According to DFT (PBE), PbSi3CGe3 [Pmm2] has an electronic density of states near the Fermi level (within about 0.2 eV) of 0.013 states/eV per atom.
According to PBE+D4, tetragonal ordered In0.5Al0.5Sb [P-4m2, no. 115] (+1.6% uniaxial deformation along [001]) has an average volume per atom of 32.0 Å³ per atom.
At the WC level, monoclinic ordered Hf0.5Zr0.5S2 [P2/m, no. 10] ((100)-plane biaxial strain: +2%, cell clamped out of plane) (remark: doubtful) shows an electron band mass of 0.64 mₑ.
At the DFT (PBEsol) level, BAlNSb [Pmc21] shows an average volume per atom of 17.1 Å³ per atom.
As measured, unstrained TiO2 (rutile, P42/mnm) has a density of 4.2 g/cm³. According to DFT (PBEsol), cubic titania [Fd-3m, no. 227] ((110) in-plane biaxial strain of -1.5%) has a volumetric mass density of 1.845 g/cm^3, a mean nearest-neighbour (NN) spacing of 1.800 Å, a shortest O–X distance (X in the first shell) of 1.797 Å, a maximum distance from O to its first-shell neighbors of 1.806 Å and a strain along the (110) plane normal of 2.041 %.
At the PBE+U level, NaCrAs2O7 [P21] shows an a of 5.063 Å, a lattice constant b of 8.277 Å, a unit-cell edge length c of 7.540 Å and an angle β between the conventional lattice vectors a and c of 108.3 degrees.
At the DFT (PBEsol) level, orthorhombic ordered Mg0.5Zn0.5O [Pmn2_1, no. 31] (-0.8% uniaxial deformation along [001]) shows an average volume per atom of 11.9 Å³ per atom.
Experiment gives W0.5Mo0.5Se2 (monolayer, P63/mmc) an optical gap of 1.57 eV (monolayer, 300 K, photoluminescence). At the GW (G0W0@LDA) level, hexagonal ordered W0.5Mo0.5Se2 [P-6m2, no. 187] ((0001) in-plane biaxial strain of +1.6%) shows a calculated bandgap energy of 1.20 eV.
According to DFT (PBE), monoclinic ordered CdS0.75Se0.25 [C2/m, no. 12] ((001)-plane biaxial strain: -1.5%, cell clamped out of plane) has a calculated bandgap energy of 0.00 eV.
According to DFT (PBE), a sheet of ordered MoS1.5Se0.5 (under an in-plane biaxial strain of +2%) (remark: doubtful) has an electron affinity of 4.69 eV.
When Co (close-packed) is measured, the saturation moment per atom is 1.7 μB. According to DFT (PBEsol), Co [I4/mmm] has a total magnetic moment per atom of 1.74 μ_B/atom.
According to DFT (PBE), orthorhombic Al3PAs2 [C222, no. 21] has an E_f of -0.53 eV/atom.
According to DFT (PBEsol), a sheet of ordered GeS1.5Se0.5 (remark: doubtful) has an electron affinity of 5.65 eV.
At the RPBE level, Pt2GeSi [P21/m] (remark: doubtful: it includes the strain energy of another functional's geometry) shows an E_f of -0.50 eV/atom.
According to PBE+D3(BJ), monoclinic TaW3Se6Te2 [Pm, no. 6] has an average volume per atom of 21.3 Å³ per atom.
At the DFT (r2SCAN) level, a sheet of SnPtS4 (uniaxially strained by +2% along a shortest lattice vector) shows a lateral strain ε_lat (in-plane) of -0.413 %.